Polarization: calculated and measured

### monoclinic Bi4Ti3O12
| source | value | notes |
|---|---|---|
| r2SCAN | 62.4 μC/cm² | calculated |
| measured | 50 μC/cm² | electric polarisation, on a single crystal |